r2SCAN+U gives ZnMn4Fe2O7 (C2, No. 5) a volume of 10.6 Å³/atom.
r²SCAN predicts that LaBeAl3 (I4mm) has a volume of 19.1 Å³/atom.
r2SCAN+U+rVV10 gives Mn(HCO3)2 (P21/c, No. 14) a volume of 9.6 Å³/atom.
r²SCAN predicts that RbCrH3 (P63/mmc, No. 194) has a volume of 16.6 Å³/atom.
r²SCAN gives MnCuAu (Pnma, No. 62) a volume of 14.7 Å³/atom.
r2SCAN+rVV10 gives Ca3Cu2O4Br2 (I4/mmm, No. 139) a volume of 15.7 Å³/atom.
vdW-DF-cx predicts that Si2O3ClF (P3, No. 143) has a volume of 20.1 Å³/atom.
r²SCAN gives IrSbP (P21/c, No. 14) a volume of 18.7 Å³/atom.
As measured, BaAl2Ge2 (I4/mmm) has a volume of 23.56 Å³/atom (diffraction). r²SCAN predicts that BaAl2Ge2 (P-3m1, No. 164) has a volume of 24.8 Å³/atom.
r2SCAN+rVV10 predicts that CuPdGaGeSe4 (I-4, No. 82) has a volume of 22.4 Å³/atom.
r2SCAN+U predicts that HgAlCrF5 (Imma, No. 74) has a volume of 16.8 Å³/atom.
r²SCAN predicts that SrRh3Sb2 (P6/mmm, No. 191) has a volume of 20.4 Å³/atom.
r2SCAN+U predicts that SrMn5O6 (C2, No. 5) has a volume of 14.2 Å³/atom.
GGA-PBE predicts that LaPt2Al (R-3m) has a volume of 19.3 Å³/atom.
r2SCANh gives CsLu3O5 (Pnma, No. 62) a volume of 16.5 Å³/atom.
r²SCAN predicts that Au4In7 (P-43m, No. 215) has a volume of 25.1 Å³/atom.